Computed values

We ran HSE06@PBE on the (112̄0) face of InAlSb₂ [R3m] (9.1 Å film) and found that its ionization energy is 5.0 eV.
When a thin (111)-oriented layer of calcium dichloride (CaCl₂) (about 8 Å thick) is calculated with PBEsol, the ionization energy is 7.3 eV.
When the (112̄0) face of InGaAsSb [R3m] (4.4 Å film) is calculated with LDA, the ionization energy is 5.1 eV.
When a thin (0001)-oriented layer of lutetium sesquioxide (Lu₂O₃) (about 12 Å thick) is calculated with WC, the ionization energy is 6.7 eV.
We ran WC on the (112̄0) face of CdHgTe₂ [R3m] (4.6 Å film) and found that its ionization energy is 5.1 eV.
When the (100) surface of Zn5S2Se2Te [I-4m2] (8.1 Å film) is calculated with PBE, the ionization energy is 5.3 eV.
We ran PBE on the (110) face of zinc monoselenide (ZnSe) (11.9 Å film) and found that its ionization energy is 5.6 eV. As measured, it has an ionisation energy of 6.82 eV ((110) face, photothreshold).
We ran r2SCAN+D3(BJ)-ATM on the (11-20) surface of ferroelectric LiTaO3 [R3c] (10.4 Å film) and found that its ionization energy is 7.2 eV.
We ran SCAN on the (11-20) surface of CuCrS2 [R3m] (6.9 Å film) and found that its ionization energy is 5.1 eV.
We ran LDA on a 2D form of diantimony tritelluride (Sb₂Te₃) [R3̄m] (2 layers) and found that its ionization energy is 4.8 eV.
When the (001) face of sodium orthothiostannate (Na₄SnS₄) [P4̄2₁c] (13.9 Å film) is calculated with LDA, the ionization energy is 6.1 eV.
We ran r2SCAN+SOC on the (100) face of ThCr2Si2-type BaZn₂P₂ (5.9 Å film) and found that its ionization energy is 3.8 eV. Experiment gives BaZn2P2 (I4/mmm) an ionisation energy of 4.9 eV (powder, photoelectron yield spectroscopy).
We ran PW91 on the (100) face of Sc₂AlN₃ [Cmc2₁] (16.0 Å film) and found that its ionization energy is 2.7 eV.
We ran PBEsol on the (001) face of hafnium(IV) oxide (HfO₂) [Pbca] (15.3 Å film) and found that its ionization energy is 7.1 eV.
We ran LDA on the (110) face of InGaS₃ [C2/m] (11.0 Å film) and found that its ionization energy is 5.6 eV.
We ran PBE on the (112̄0) face of Zn₂SeTe [R3m] (4.2 Å film) and found that its ionization energy is 5.6 eV.
We ran r2SCAN+rVV10 on a sheet of GeSb2Se2Te2 (remark: doubtful) and found that its ionization energy is 6.1 eV.
When the (100) surface of tetragonal SrTiO3 [I4/mcm] (5.6 Å film) is calculated with PBE, the ionization energy is 5.5 eV. In experiments on SrTiO3 (cubic perovskite, Pm-3m), the ionisation energy is 7.5 eV ((001) face, photoelectron spectroscopy).
When the (112̄0) face of InGaAl₂P₄ [R3m] (7.9 Å film) is calculated with r²SCAN, the ionization energy is 5.8 eV.
We ran MS2 on the (112̄0) face of Pb₅S₄Se [R3̄m] (8.4 Å film) and found that its ionization energy is 4.7 eV.
When the (0001) face of lonsdaleite-type elemental tin (3.8 Å film, hydrogen-capped) is calculated with r2SCAN+SOC, the ionization energy is 4.8 eV.
When the (112̄0) face of ferroelectric lithium metaniobate [R3c] (5.1 Å film) is calculated with LDA, the ionization energy is 6.5 eV.
When the (112̄0) face of lithium niobite (LiNbO₂) (7.2 Å film) is calculated with r²SCAN, the ionization energy is 3.0 eV.
We ran HSE06 on the (010) face of Al₅PAs₃Sb [Imm2] (6.1 Å film) and found that its ionization energy is 5.3 eV.
When the (112̄0) face of ilmenite-type magnesium metastannate (5.3 Å film) is calculated with PBEsol, the ionization energy is 6.9 eV.
We ran PW91 on a 2D form of AgInCl₄ [C2/m] (1 layer) and found that its ionization energy is 6.5 eV.
We ran PBE on the (112̄0) face of Ge₅Si [P3m1] (8.1 Å film, hydrogen-capped) and found that its ionization energy is 4.5 eV.
We ran PBE on the (112̄0) face of Sn₃CGe₂ [P3m1] (4.1 Å film) and found that its ionization energy is 4.5 eV.
We ran r²SCAN on the (110) face of B1 lithium chloride (3.6 Å film) and found that its ionization energy is 7.4 eV.
When a (110) film of KCl (about 11 Å thick) is calculated with RPBE, the ionization energy is 5.7 eV.
When a 2D form of In₆Se₅S [Cm] (1 layer) is calculated with r2SCAN+D3(BJ), the ionization energy is 6.3 eV.
We ran PBE on the (100) surface of In3Al2As2Sb3 [Imm2] (8.9 Å film) and found that its ionization energy is 4.7 eV.